Simulation summary

K2TeBr4I2 in C2/m, -3% biaxial strain in the (010) plane; DFT (PBEsol) (remark: doubtful); mean electron mass 0.45 electron masses
C4H9NO4Se in Pc, at 4.5 GPa; r²SCAN+D3(BJ); mean electron mass 1.89 electron masses
RbSrSb in P63/mmc; hybrid DFT (HSE06) (remark: doubtful); mean electron mass 0.37 electron masses
Cs2AuBi in Cmcm, +3% biaxial strain in the (100) plane, other dimensions held; DFT (r2SCAN); mean electron mass 0.23 electron masses
Ca3PClBr2 in P4/mmm; DFT (PBEsol); mean electron mass 0.39 electron masses
4H-SiC in P63mc, +3% shear strain between [1-100] and [11-20]; hybrid DFT (HSE06); mean electron mass 0.34 electron masses [experimental value: unstrained SiC (4H, P63mc): electron mass 0.36 m_e (conductivity)]
CuPS3 in P42/mnm; DFT (PBEsol); mean electron mass 1.83 electron masses
MgTiN2 in Pnma; DFT (PBEsol); mean electron mass 0.66 electron masses
ordered Mg0.5Hg0.5SiP2 in I-4; HISS; mean electron mass 0.46 electron masses
ZnAl4As4S in R3m, -3.6% biaxial strain in the (0001) plane; MS2; mean electron mass 0.34 electron masses
C2N2S in Cmce; mTASK; mean electron mass 1.44 electron masses
NaSc2AsO6 in R3; hybrid DFT (HSE06); mean electron mass 0.78 electron masses
CsIO3 in R3m, -1.6% biaxial strain in the (0001) plane; mBJ; mean electron mass 0.61 electron masses
MgC2 in P42/mnm, +0.75% biaxial strain in the (110) plane; DFT (PBEsol); mean electron mass 0.43 electron masses
CaAsP2 in P-1; GLLB-SC (remark: doubtful); mean electron mass 0.31 electron masses
Al2CS in I-42d; HSEsol; mean electron mass 0.31 electron masses
CH4N2S in P-421m; rMGGAC (remark: doubtful); mean electron mass 1.81 electron masses
CdGe2Br6 in C2/m, on the lattice of PbGe2Br6; rev-vdW-DF2; mean electron mass 0.53 electron masses
Ba2SrZr2TiO9 in P-3m1; DFT (PBEsol); mean electron mass 0.60 electron masses
Al4SiC4 in P63mc, -2% biaxial strain in the (0001) plane; hybrid DFT (HSE06); mean electron mass 0.33 electron masses
BeTe in P-3m1; M06-SX (remark: doubtful); mean electron mass 0.39 electron masses
ordered SrAl1.5Ga0.5Se4 in Pm, on the lattice of Ba2Al3GaSe8; vdW-DF-C09; mean electron mass 0.22 electron masses
InSe in C2/m, -1% biaxial strain in the (100) plane; r²SCAN+D3(BJ) (remark: doubtful: it relaxed to a cell whose proportions differ from the given one's by over 8%); mean electron mass 0.25 electron masses [experimental value: unstrained InSe (phase not stated): electron mass 0.143 m_e]
C3H5N9 in P-1, at 3 GPa; r²SCAN+D3(BJ)-ATM; mean electron mass 1.78 electron masses
WZ InP, +1.5% shear strain between [0001] and [1-100]; optB86b-vdW; mean electron mass 0.05 electron masses [experimental value: InP (P63mc): electron mass 0.078 m_e (nanostructure, along c, magneto-photoluminescence up to 29 T)]
LuSF in R-3m, +3.38% shear strain between [0001] and [11-20]; DFT (PBEsol) (remark: doubtful); mean electron mass 0.51 electron masses
Li7TaO6 in R3, +3% shear strain between [11-20] and [1-100]; DFT (r2SCAN) (remark: doubtful); mean electron mass 2.84 electron masses
monoclinic Ga2S3, +1.12% shear strain between [001] and [010]; DFT (PBEsol); mean electron mass 0.22 electron masses
cubic perovskite BaSiO3 in Pm-3m; DFT (LDA); mean electron mass 0.24 electron masses
α-SnSe in Pnma, +2.25% shear strain between [010] and [001]; GLLB-SC; mean electron mass 0.22 electron masses
SrCaTi4O10 in P1; DFT (r2SCAN) (remark: doubtful); mean electron mass 1.30 electron masses
C10H10O2S2 in C2/c, +1.5% biaxial strain in the (010) plane; HSE06+D3; mean electron mass 2.52 electron masses